{"formula": "chalcopyrite-type zinc tin phosphide", "case": "+2.4% biaxial strain in the (100) plane, other dimensions held", "xc": "r2SCAN", "average nearest-neighbor distance ⟨d_NN⟩ [Å]": 2.457, "shortest Sn–neighbor distance in the first coordination shell [Å]": 2.555, "largest Sn–ligand distance in the first coordination shell [Å]": 2.556}
{"formula": "B2 NiAl", "sg": "Pm-3m", "case": "+2% uniaxial strain along [110], other dimensions held", "xc": "HSE06", "remark": "without LO-TO splitting", "highest-frequency Γ mode without LO–TO splitting [cm-1]": 293}
{"formula": "tetragonal LiMgLaPd2", "sg": "I-4m2", "case": "-0.8% uniaxial strain along [100]", "xc": "PBEsol", "cell volume per atom [A^3/atom]": 20}
{"formula": "trigonal TaGeAs", "sg": "P3212", "xc": "rev-vdW-DF2", "formation enthalpy [eV atom⁻¹]": -0.1}
{"formula": "hexagonal tungsten carbide", "case": "+2.25% shear strain between [0001] and [11-20]", "xc": "SCAN", "density of states within about 0.2 eV of the Fermi energy [states/eV per atom]": 0.137, "elastic strain energy [meV atom⁻¹]": 5.412, "shearing stress (τ) [GPa]": 7.487}
{"formula": "monoclinic Nb2V2CN3", "sg": "Pm", "xc": "PBEsol", "density of states within about 0.2 eV of the Fermi energy [states/eV per atom]": 0.549, "Hill shear modulus [GPa]": 145.8, "modulus of elasticity (Hill average) [GPa]": 371.3, "ν (Hill average)": 0.273, "longitudinal sound velocity v_l (polycrystalline) [km s⁻¹]": 7.982, "transverse elastic wave velocity in the polycrystal [km s⁻¹]": 4.460}
{"formula": "orthorhombic Zr3TiPb2O4", "sg": "Amm2", "xc": "PBEsol+DMFT", "largest paramagnetic-state d-shell local moment at long times [μ_B]": 1.571, "largest equal-time local magnetic moment of any d shell [μ_B]": 1.975}
{"formula": "cubic Nb3W5", "sg": "Im-3m", "xc": "PBEsol", "density of states within about 0.2 eV of the Fermi energy [states/eV per atom]": 0.465, "Hill shear modulus [GPa]": 112.2, "modulus of elasticity (Hill average) [GPa]": 295.6, "elastic constant C11 [GPa]": 456.7, "elastic constant C12 [GPa]": 176.4, "elastic constant C44 [GPa]": 96.62}
{"formula": "orthorhombic CsCoS2", "sg": "Immm", "case": "-1.2% uniaxial strain along [001]", "xc": "r2SCAN", "cell volume per atom [A^3/atom]": 29}
{"formula": "tetragonal Ca4Cu4SbAs3", "sg": "I4mm", "case": "at 10 GPa", "xc": "r2SCAN", "density of states within about 0.4 eV of the Fermi energy [states/eV per atom]": 0.097}
{"formula": "tetragonal Rb2NaAsBr2Cl4", "sg": "I4/mmm", "xc": "r2SCAN+rVV10", "conduction-band effective mass [m₀]": 0.52}
{"formula": "rhombohedral boron monoselenide", "sg": "R-3m", "xc": "rev-vdW-DF2", "remark": "without LO-TO splitting", "highest-frequency Γ mode without LO–TO splitting [cm-1]": 1027}
{"formula": "monoclinic Ti2HgCl4", "sg": "C2/m", "case": "at 1 GPa", "xc": "r2SCAN+D3(BJ)", "a-axis lattice constant [Å]": 17.50, "cell length b [Å]": 3.192, "unit-cell edge length c [Å]": 5.791, "density ρ [g/cm^3]": 4.501, "average nearest-neighbor distance ⟨d_NN⟩ [Å]": 2.549, "shortest Ti–neighbor distance in the first coordination shell [Å]": 2.429}
{"formula": "trigonal Pt7Ni2", "sg": "P-31m", "case": "at 7.5 GPa", "xc": "PBEsol", "theoretical band gap [eV]": 0.0}
{"formula": "monoclinic Ag3SbS2Te2", "sg": "C2", "xc": "PBEsol+D3(BJ)", "remark": "doubtful: it includes the strain energy of another functional's geometry", "formation enthalpy [eV atom⁻¹]": 0.0}
{"formula": "hexagonal TiPdP", "sg": "P-62m", "xc": "PBEsol", "B_0 [GPa]": 188}
{"formula": "rhombohedral MnAgF6", "sg": "R-3", "xc": "LDA", "magnetic moment per atom [μ_B/atom]": 0.2}
{"formula": "fergusonite lanthanum niobate", "sg": "C2/c", "case": "+1.2% biaxial strain in the (001) plane", "xc": "PBEsol", "remark": "without LO-TO splitting", "highest-frequency Γ mode without LO–TO splitting [cm-1]": 784, "observed": "unstrained LaNbO4 (monoclinic fergusonite, C2/c): highest zone-centre phonon = 803.4 cm⁻¹ (powder, 300 K, Raman spectroscopy)"}
{"formula": "rhombohedral CaHgCl2", "sg": "R-3m", "xc": "r2SCAN", "cell volume per atom [A^3/atom]": 33}
{"formula": "MoN2F4", "sg": "P-1", "case": "at 4 GPa", "xc": "vdW-DF2", "remark": "without LO-TO splitting", "highest-frequency Γ mode without LO–TO splitting [cm-1]": 2419}
{"formula": "YCo2P2", "sg": "Fmmm", "xc": "PET-OMat-S (machine-learned potential)", "cell volume per atom [A^3/atom]": 14}
{"formula": "GaAl2P3", "sg": "Imm2", "case": "+2% uniaxial strain along [100]", "xc": "PET-OMat-S+D3(BJ) (machine-learned potential)", "cell volume per atom [A^3/atom]": 20}
{"formula": "monoclinic Mg6SSe2Te3", "sg": "Pm", "xc": "PBEsol+D3(BJ)", "remark": "doubtful: it includes the strain energy of another functional's geometry", "formation enthalpy [eV atom⁻¹]": -1.0}
{"formula": "tetragonal Na2ZnSiS4", "sg": "I-4", "xc": "r2SCAN", "lowest q = 0 optical phonon frequency ν_opt (minus sign if imaginary) [cm-1]": 79.83, "⟨ε_∞⟩": 4.099, "mean long-wavelength refractive index": 2.025, "double refraction (n_e − n_o)": -0.005}